We ran GGA-PBEsol on Tl substituting for Sn in a sheet of SnSb2Te4 (under +1% of biaxial strain in its plane, 1 in 4) and found that its lattice parameter along the a axis is 4.322 Å, its out-of-plane distance between the outermost atoms is 10.88 Å, its doped-site bond distance d_avg, averaged over the 6 nearest neighbours is 3.166 Å and its relative variation of the area per atom is 0.000 %. We ran LDA on a neutral aluminum vacancy (V_{Al}) (site 1 of 6) in Ti2TaNbAl12 (#47) (32-atom supercell, referenced to the pure elements) (remark: doubtful: it includes the strain energy of another functional's geometry) and found that its defect formation energy is 2.6 eV. When the (110) surface of NbO2 (I41/a) (3.4 Å film) is calculated with GGA-PBE, the workfunction is 5.2 eV. When TiMoGe2Si2 (#22) is calculated with LDA, the DOS within ~0.2 eV of E_F is 0.489 states/eV per atom. When Sn4SiC4Ge (#82) is calculated with GGA-PBE, the density ρ is 6.105 g/cm3, the avg. NN distance r_NN is 2.115 Å, the lattice parameter along the a axis is 8.118 Å, the c lattice constant is 5.148 Å, the avg. distance from Si to its 3 NNs is 1.944 Å and the avg. distance from Sn to its 3 NNs is 2.250 Å. When a sheet of Al2PN is calculated with HSE, the conduction band minimum below the vacuum level is 3.3 eV. We ran GGA-PBE on a (010)-oriented surface of Nb6AsP5 (#44) (d_slab = 10.0 Å) (remark: doubtful: it includes the strain energy of another functional's geometry) and found that its E_surf is 2.6 J m-2. We ran PBE+D3(BJ) on a (001)-oriented surface of Mg2ZnO3 (#71) (d_slab = 9.1 Å) and found that its calculated energy band gap is 1.4 eV. When a sheet of W2MoS6 (Cm) (2 layers) is calculated with PBE+D3(BJ), the cleaving energy is 0.6 J m-2. We ran HSE on a two-dimensional (2D) nanosheet of 1T-hafnium(IV) sulfide (3-layer) and found that its calculated energy band gap is 1.9 eV. In the lab, bulk HfS2 (P-3m1) shows a band gap of 1.96 eV. When a neutral H interstitial in diamond cubic Si (Fd-3m) (32-atom cell, from the pure elements) is calculated with AM05 (remark: doubtful: it includes the strain energy of another functional's geometry), the defect formation energy is 1.4 eV. We ran SevenNet-0 (machine-learned potential) on a (11-20)-oriented surface of HfTiC (#160) (d_slab = 6.3 Å) and found that its E_surf is 2.3 J m-2. When substitutional tin on the indium site (Sn_{In}) in chalcopyrite copper indium selenide (#122) (1 in every 8 substituted) is calculated with GGA-PBE, the calculated energy separation between the highest filled and lowest empty states is 0.000 eV. We ran GGA-PBE on WV3O8 (#47) and found that its mean atomic volume is 10 Å³ per atom. We ran GGA-PBE on the (110) surface of α-MoSi2 (I4/mmm) (6.8 Å film) and found that its workfunction is 4.2 eV. Experiment gives MoSi2 (I4/mmm) a work function of 4.73 eV. When B1 zirconium(III) nitride is calculated with WC, the DOS within ~0.4 eV of E_F is 0.305 states/eV per atom. We ran LDA on a neutral aluminum vacancy (V_{Al}) in khatyrkite (Al2Cu) (supercell size: 24 atoms) and found that its DOS within ~0.4 eV of E_F is 0.360 states/eV per atom. We ran LDA on a (001)-oriented surface of nickel monosilicide (NiSi) (#59) (d_slab = 14.0 Å) and found that its calculated energy band gap is 0.0 eV. Experimentally, bulk NiSi (Pnma) has a band gap of 0 eV (a metal, no gap). We ran GGA-PBE on the (010) surface of PdNiGe2 (Pmc21) (5.9 Å film) (remark: doubtful: it includes the strain energy of another functional's geometry) and found that its E_surf is 1.3 J m-2. We ran GGA-PBEsol on neutral antisite carbon on the aluminum sublattice (C_{Al}) in Ta3AlC2 MAX phase (48-atom supercell, referenced to the pure elements) and found that its defect formation energy is 5.0 eV. We ran GGA-PBE on a (10-10)-oriented surface of Mg2PtSi (#194) (d_slab = 11.0 Å) (remark: doubtful: it includes the strain energy of another functional's geometry) and found that its E_surf is 1.4 J m-2. We ran PBE+U on a (11-20)-oriented surface of Li2Zn2PAs (#160) (d_slab = 8.3 Å) and found that its conduction band minimum below the vacuum level is 2.9 eV. We ran HSE03 on a (100)-oriented surface of hafnium(IV) oxide (HfO2) (#137) (d_slab = 8.9 Å) and found that its conduction band minimum below the vacuum level is 1.4 eV. Measurements on HfO2 (phase not stated) find an electron affinity of 2.7 eV. When a (110)-oriented surface of beta-brass (CuZn) (d_slab = 4.2 Å) is calculated with GGA-PBE, the calculated energy band gap is 0.0 eV. When bulk CuZn (Pm-3m) is measured, the band gap is 0 eV (metallic, no gap).